Calculations on a neutral S vacancy (site 2 of 2) in TaS2H (R3m) (28-atom cell) with DD-r2SCANH yield a calculated widest gap in the density of states around EF of 1.246 eV and a calculated energy gap between occupied and unoccupied states of 1.246 eV.

With AM05, we obtain for rhombohedral Ca4N2BrI (R-3m) a calculated widest gap in the density of states around EF of 2.288 eV and a calculated energy gap between occupied and unoccupied states of 2.288 eV.

Calculations on a magnesium dopant on a zinc site in monoclinic Sc2ZnSnN4 (Pm) (site fraction 1/4) with HSE06 yield a calculated widest gap in the density of states around EF of 2.168 eV and a calculated energy gap between occupied and unoccupied states of 2.168 eV.

With HSE06, we obtain for a zinc dopant on a lithium site (site 2 of 2) in wurtz-kesterite Li2CoSnS4 (site fraction 1/8) (remark: doubtful) a calculated widest gap in the density of states around EF of 1.037 eV. When undoped Li2CoSnS4 (monoclinic, Pc) is measured, the band gap is 2.42 eV.

Calculations on chalcopyrite AgAlTe2 with B3PW91 yield a calculated widest gap in the density of states around EF of 2.372 eV and a calculated energy gap between occupied and unoccupied states of 2.372 eV. Experimentally, it has a band gap of 2.35 eV (chalcopyrite).

Calculations on a magnesium dopant on a beryllium site in tetragonal BeCdSn2As4 (I-42m) (site fraction 1/5) with HSE06 yield a calculated widest gap in the density of states around EF of 0.561 eV and a calculated energy gap between occupied and unoccupied states of 0.561 eV.

Calculations on monoclinic RbAlS2 (C2) with r²SCAN yield a calculated widest gap in the density of states around EF of 3.793 eV and a calculated energy gap between occupied and unoccupied states of 3.793 eV.

With DD-PBE0, we obtain for a zirconium dopant on a zinc site in hexagonal ZnTe (P6_422) (site fraction 1/12) (remark: doubtful: the moment doesn't fit the electron count, so bands are partly filled on this k-mesh) a calculated widest gap in the density of states around EF of 0.480 eV, a calculated energy gap between occupied and unoccupied states of 0.000 eV, a net spin magnetisation per cell of 1.5 μB and a highest spin magnetic moment among all atomic sites of 0.839 μB. Experiment gives undoped ZnTe (F-43m) a band gap of 2.26 eV (bulk).

Calculations on neutral hydrogen at an interstitial site in rhombohedral Rb2ScInCl6 (R-3) (30 atoms per supercell) with DD-RSH-CAM yield a calculated widest gap in the density of states around EF of 3.400 eV, a calculated energy gap between occupied and unoccupied states of 3.400 eV, a net spin magnetisation per cell of 1 μB and a highest spin magnetic moment among all atomic sites of 0.410 μB.

With HSE06+D3(BJ), we obtain for a neutral vacant hafnium site (site 2 of 2) in monoclinic Hf4ZrSe10 (C2/m) (45 atoms per supercell) (remark: doubtful: the moment doesn't fit the electron count, so bands are partly filled on this k-mesh) a calculated widest gap in the density of states around EF of 0.663 eV, a calculated energy gap between occupied and unoccupied states of 0.000 eV, a net spin magnetisation per cell of 1.249 μB and a highest spin magnetic moment among all atomic sites of 0.211 μB.

Calculations on monoclinic Hg4Zn12SeS15 (Cm) with DD-r2SCANH yield a calculated widest gap in the density of states around EF of 2.410 eV and a calculated energy gap between occupied and unoccupied states of 2.410 eV.

Calculations on Ga substituting for Mo in 2H-MoS2 (P63/mmc) (1 in 8) with LAK yield a calculated widest gap in the density of states around EF of 0.600 eV and a calculated energy gap between occupied and unoccupied states of 0.000 eV.

With HISS, we obtain for S substituting for Te (site 2 of 7) in CdZn7SeTe7 (P1) (1 in 14) a calculated widest gap in the density of states around EF of 2.229 eV and a calculated energy gap between occupied and unoccupied states of 2.229 eV.

With HSE06, we obtain for rhombohedral Fr3Cu3As2 (R-3m) a calculated widest gap in the density of states around EF of 1.847 eV and a calculated energy gap between occupied and unoccupied states of 1.847 eV.

With PBEsol, we obtain for a carbon dopant on a nitrogen site (site 2 of 3) in monoclinic Ga2AlN3 (Cc) (site fraction 1/24) a calculated widest gap in the density of states around EF of 2.170 eV and a calculated energy gap between occupied and unoccupied states of 0.000 eV. Experiment gives Ga2AlN3 (alloy, P63mc) a band gap of 4.09 eV (film, photoluminescence peak).

With WC, we obtain for an iridium dopant on a silicon site in orthorhombic Si2CN4 (Aea2) (site fraction 1/8) (remark: doubtful) a calculated widest gap in the density of states around EF of 0.883 eV.